Simulation summary

- Nb6AsP5 (Imm2), (010) surface, 15.0 Å film: SevenNet-l3i5 (machine-learned potential) surface formation energy 2.44 J m⁻²
- RuNiSi2 (P21, no. 4), (100) slab, 13.7 Å thick: r²SCAN surface formation energy 2.61 J m⁻²
- RbKSn8P6O24 (R3, no. 146): revPBE+D3(BJ) (remark: doubtful: it includes the strain energy of another functional's geometry) ΔEf -1.82 eV atom⁻¹
- ordered Ga0.5Al1.5O3 (R3, no. 146), V(Al) (q = 0) (site 2 of 3), 40 atoms per supercell, pure elements as reference: GGA-PBEsol (remark: doubtful) E_f 12.17 eV
- Pb3S2Se (I4/mmm, no. 139), Cl(Se), 1/5 substitution: LDA theoretical largest energy gap near the Fermi level 0.337 eV, theoretical energy gap between occupied and unoccupied states 0.000 eV
- tetragonal rutile VO2: PET-OMat-S (machine-learned potential) (remark: doubtful: it relaxed to a cell whose proportions differ from the given one's by over 8%) volume 10.3 A^3/atom; vs experimental value: volume = 9.77 Å³/atom (diffraction)
- WRuO4, (100)-cut slab, thickness ≈ 10 Å, indexed as {110} in the underlying tetragonal cell, Se substituted for the outermost O: LDA work function Φ 4.93 eV
- δ-Ni2Al3 (P-3m1, no. 164): GGA-PBE unit-cell parameter a 4.042 Å, c lattice constant 4.906 Å, ρ 4.744 g/cm^3, ⟨dNN⟩ 2.444 Å, min. internuclear distance 2.442 Å; vs experimental value: a = 4.04, c = 4.9 Å (D5_13 type), density = 4.787 g/cm³ (X-ray)
- Y2ScInN4 (I-4m2, no. 119), Si(N) (next to 1 In, 2 Sc and 3 Y), 1/16 substitution: r2SCAN0 theoretical largest energy gap near the Fermi level 0.558 eV, theoretical energy gap between occupied and unoccupied states 0.000 eV
- CoNiSi2 (Pmm2, no. 25), (110) slab, 6.6 Å thick: GGA-PBE work function Φ 4.82 eV
- GaAl4AsSb4 (P1, no. 1), Pb(Al) (site 1 of 4), 1/12 substitution: GGA-PBE (remark: doubtful) theoretical largest energy gap near the Fermi level 0.554 eV
- IrCu (R-3m), (11-20) surface, 8.0 Å film: vdW-DF-cx work function Φ 4.59 eV
- Th2Sn3Bi3 (R-3m), Sb substituting for Sn, 1 in 12: GGA-PBEsol D(E) averaged from about 0.4 eV below to about 0.4 eV above EF 0.586 states/eV per atom
- orthorhombic OsB2 (Pmmn, no. 59), B(i) (q = 0), 24-atom host supercell, Os-rich regime: rSCAN (remark: doubtful: it includes the strain energy of another functional's geometry) E_f 4.22 eV
- CsCl-type RhAl: WC D(E) averaged from about 0.2 eV below to about 0.2 eV above EF 0.295 states/eV per atom, mean carrier speed at the Fermi energy 5.398 10⁵ m/s
- HfWO4 (Cmmm, no. 65): GGA-PBE D(E) averaged from about 0.2 eV below to about 0.2 eV above EF 0.747 states/eV per atom, modulus of rigidity (Hill average) 82.56 GPa, isotropic Young's modulus in the Voigt–Reuss–Hill (VRH) scheme 221.6 GPa, isotropic Poisson ratio (VRH) 0.342, longitudinal sound speed in the polycrystalline material 5.957 km/s, polycrystalline shear wave velocity 2.919 km/s
- TiO2-II (Pbcn, no. 60), (100) slab, 6.8 Å thick: GGA-PBE VBM depth below vacuum 7.78 eV; vs experimental value: TiO2 (anatase, I41/amd): ionisation energy = 7.3 eV (valence band maximum relative to vacuum)
- SrZrO3 (Pnma), (100) surface, 8.7 Å film: WC VBM depth below vacuum 5.83 eV
- Mo3CrN4 (P-6m2), (11-20) surface, 5.6 Å film: LDA (remark: doubtful) work function Φ 4.69 eV
- TaCl2I2 (Immm, no. 71), V(I) (q = 0) (site 2 of 2), supercell of 30 atoms: LDA total spin moment per cell 0.995 μ_B, maximum local spin moment 0.214 μ_B
- hcp Au, (10-10) slab, 15.1 Å thick: EAM (force field) surface formation energy 1.28 J m⁻²; vs experimental value: Au (Fm-3m): mean surface energy = 1.41 J/m² (near melting point)
- HfWN2 (P-6m2, no. 187), (11-20) slab, 8.7 Å thick: LDA work function Φ 4.45 eV
- IrCuAl4 (I422, no. 97), (100) slab, 12.2 Å thick: GGA-PBE ⟨dNN⟩ 2.512 Å, slab thickness between the outermost nuclei 10.90 Å, min. internuclear distance 2.452 Å
- InGaPAs (R3m), neutral Ga vacancy, 28-atom cell: GGA-PBE mean outward relaxation of the nearest neighbours around the defect -0.209 Å, maximum host-atom displacement Δr_max 0.285 Å
- Al2NP (P3m1), (11-20) surface, 8.7 Å film: r2SCAN+D4 electron affinity 3.75 eV
- PbSnSTe (R3m, no. 160), (11-20) slab, 8.8 Å thick: GGA-PBE theoretical energy band gap 0.97 eV
- Si4GeC3 (P-43m, no. 215): GGA-PBE ρ 3.567 g/cm^3, ⟨dNN⟩ 2.005 Å, unit-cell parameter a 4.686 Å, mean C–neighbor distance (4 nearest neighbors) 1.975 Å, mean Ge–neighbor distance (4 nearest neighbors) 2.213 Å
- Ta6C2N (P312, no. 149), (11-20) slab, 10.8 Å thick: GGA-PBEsol (remark: doubtful: it includes the strain energy of another functional's geometry) surface formation energy 3.84 J m⁻²
- ordered Sn0.5Ge0.5 (P21/m, no. 11): GGA-PBE D(E) averaged from about 0.4 eV below to about 0.4 eV above EF 0.110 states/eV per atom
- MgSiO3 (C2/m, no. 12), (100) slab, 15.6 Å thick: HSE06@PBE VBM depth below vacuum 7.96 eV
- Zr3Se4S2, two-dimensional crystal: GGA-PBE VBM depth below vacuum 5.90 eV
- ordered ZnS0.25Se0.75 (R3m, no. 160), (11-20) slab, 9.8 Å thick: GGA-PBEsol VBM depth below vacuum 5.73 eV